When Zr2HfC3 (Immm) is calculated with r2SCAN meta-GGA, the V/N is 12.9 Å³ per atom. When In2Si2O7 (C2/m) (-2.4% uniaxial strain along [010], other dimensions held) is calculated with r2SCAN meta-GGA, the static k value is 8.7. When LaScNi2Al2 (P-3m1) is calculated with MACE-MPA-0 (machine-learned potential), the B_0 is 67 GPa. We ran r2SCAN meta-GGA on Ta4NbWC3 (P3m1) and found that its E_form is -0.60 eV atom⁻¹. When Rb2MnCl5Br (I4mm) is calculated with GGA-PBEsol, the E_form is -1.47 eV atom⁻¹. We ran r2SCAN+rVV10 on MgTlO6I (P312) (pressurized to 12 GPa) and found that its calculated E_g is 1.48 eV. When ScGaN2 (Pmm2) (same cell size and shape as ScInN2) is calculated with HISS, the calculated E_g is 2.35 eV. We ran HSE06 hybrid DFT on Ni5SiAs (P4/mmm) and found that its E_form is -0.37 eV atom⁻¹. When WCo8 (I4/mmm) is calculated with HSE06 hybrid DFT, the calculated E_g is 0.00 eV. When Ag2P2O7 (C2/m) is calculated with r2SCAN+rVV10 (remark: doubtful: the gap is so narrow that the bands may be crossed or inverted), the calculated direct gap E_g,dir is 0.290 eV. When Mg3NiO4 (Pm-3m) (uniaxially strained by +3% along [110]) is calculated with DD-RSH-CAM, the largest atomic spin magnetic moment is 1.821 Bohr magnetons. In experiments on unstrained ZnSiO3 (C2/c), the volume is 11.05 Å³/atom (diffraction). We ran HSE06 hybrid DFT on ilmenite-type ZnSiO3 (R-3) (-0.75% uniaxial strain along [1-100]) and found that its V/N is 8.9 Å³ per atom. When Zn7S5SeTe (R3m) is calculated with DFT-LDA, the N(E) within ~0.4 eV of E_F is 0.161 states/eV per atom. In the lab, GaP (F-43m) shows a band gap of 2.3 eV (p-type). We ran MGGAC on zinc-blende gallium(III) phosphide and found that its calculated E_g is 2.25 eV. When YMn2GeSi (I4mm) is calculated with SevenNet-0 (machine-learned potential), the wavenumber of the lowest-lying optical phonon at the Brillouin zone centre (negative if imaginary) is 131.3 1/cm. When Mg3Y (Pm-3m) is calculated with WC, the V/N is 24.8 Å³ per atom. We ran PET-MAD-S 1.6+D3(BJ) (machine-learned potential) on Zr2PbGeS6Se2 (Cm) ((100) in-plane biaxial strain of +1%, no out-of-plane cell relaxation) (remark: without LO-TO splitting) and found that its maximum zone-center phonon frequency (no LO-TO splitting) is 526 1/cm. We ran GGA-PBEsol on Sc4HfTiIr6 (C2/m) and found that its N(E) within ~0.4 eV of E_F is 0.490 states/eV per atom. When WMo2Cr (F-43m) ((001)-plane biaxial strain: -2.25%) is calculated with HSE06 hybrid DFT, the V/N is 14.1 Å³ per atom. We ran LAK on Ca2HfZrSb4 (P2/m) (remark: doubtful: it includes the strain energy of another functional's geometry) and found that its E_form is -0.76 eV atom⁻¹. When TiAs (P63/mmc) (+1.5% uniaxial strain along [11-20]) is calculated with LAK, the N(E) within ~0.2 eV of E_F is 0.479 states/eV per atom, the energy difference ΔE with respect to the unstrained lattice is 2.133 meV atom⁻¹ and the σ_uniaxial (tensile > 0) is 2.433 GPa. We ran DFT-LDA on CoRuPd4Al6 (I4/mmm) and found that its E_form is -0.84 eV atom⁻¹. We ran GGA-PBEsol on Ag2ZnSiS4 (Pc) (uniaxially strained by -3% along [001]) and found that its wavenumber of the lowest-lying optical phonon at the Brillouin zone centre (negative if imaginary) is 36.71 1/cm. When AlSiCN (P3m1) is calculated with AFQMC, the atomisation energy per atom is 6.124 eV atom⁻¹.